Computed values

When unstrained H2PbAlO2F3 (P-1) is measured, the volume is 11.03 Å³/atom (diffraction).
Q: What does CHGNet 0.3.0 (machine-learned potential) give for H₂PbAlO₂F₃ (space group P-1) (-1.2% biaxial strain in the (001) plane)?
A: The volume per atom is 11 A^3/atom.

Task: estimate the DFT-PBE result for ZrTaSi₂ (space group P2₁/m) (-0.8% uniaxial strain along [001]).
Answer: N(E) within ~0.2 eV of E_F 0.457 states/eV per atom, energy relative to the unstrained structure 0.559 meV/atom and axial stress under uniaxial loading (tensile positive) -1.450 GPa

Task: estimate the DFT-r2SCAN result for In6AlPAs6 (space group Cm).
Answer: volume per atom 27 A^3/atom

Q: What does DFT (LDA) give for Mg₃FeTe₄ (space group P-4m2)?
A: The N(E) within ~0.4 eV of E_F is 0.414 states/eV per atom and the highest spin moment of any atom is 2.689 Bohr magnetons.

Task: estimate the DFT-r2SCAN result for MnIrB₂P₂ (space group P1) (at 4 GPa).
Answer: computed band gap E_g 0.0 eV

Task: estimate the optB88-vdW result for NbSiC2 (space group P3m1) (P3m1 order with 12% unlike pairs) (remark: doubtful: it includes the strain energy of another functional's geometry).
Answer: E − E(P63mc ordering) -144.5 meV/atom

Task: estimate the DFT-PBEsol result for ordered TiSi₀.₇₅Ge₀.₂₅ (space group Pmmm).
Answer: N(E) within ~0.4 eV of E_F 0.604 states/eV per atom

Q: What does PET-OMat-S (machine-learned potential) give for cubic perovskite CsCdF₃ (space group Pm-3m) (+3% biaxial strain in the (111) plane, other dimensions held)?
A: The energy relative to the unstrained structure is 11.71 meV/atom and the average in-plane normal stress (+ tensile, − compressive) is 3.076 GPa.

Task: estimate the DFT-PBEsol result for Sn₆S₅Se (space group P-3m1) (on the lattice of Pb6S5Se).
Answer: elastic constant C44 37.78 GPa, polycrystalline Poisson's ratio ν (Hill average) 0.224, v_L (polycrystal) 3.996 km s⁻¹, shear sound speed (polycrystalline) 2.383 km s⁻¹ and Debye temperature derived from elastic moduli 264.6 K

Task: estimate the rSCAN result for perovskite Ti₃AlC.
Answer: ΔH_f -0.7 eV/atom

Task: estimate the DFT-PBE result for RhCoAl₂ (space group P4/mmm) (+1.5% uniaxial strain along [100]).
Answer: minimum optical phonon frequency ω_min at the Γ point (imaginary modes negative) 153.4 cm^-1

Q: What does MACE-MPA-0 (machine-learned potential) give for AuAg₂Cu₃ (space group Fmm2) (remark: without LO-TO splitting)?
A: The top zone-centre optical mode is 243 cm^-1.

Experiment gives YNbO4 (C2/c) at ambient pressure a volume of 12.22 Å³/atom (diffraction).
Task: estimate the DFT-PBEsol result for YNbO₄ (space group P-4m2) (at 2 GPa).
Answer: volume per atom 11 A^3/atom

Experiment gives Ca (Fm-3m) at ambient pressure a volume of 43.34 Å³/atom (diffraction).
Task: estimate the DFT-PBEsol result for fcc Ca (space group Fm-3m) (at 4 GPa).
Answer: volume per atom 34 A^3/atom

Task: estimate the DFT-r2SCAN result for V3W4N7 (space group P3m1) (+1.6% uniaxial strain along [0001]).
Answer: mean transverse strain ε_trans -0.331 %

Q: What does DFT-PBE give for Cd4Mg2S5Te (space group P3m1)?
A: The minimum optical phonon frequency ω_min at the Γ point (imaginary modes negative) is 25.55 cm^-1.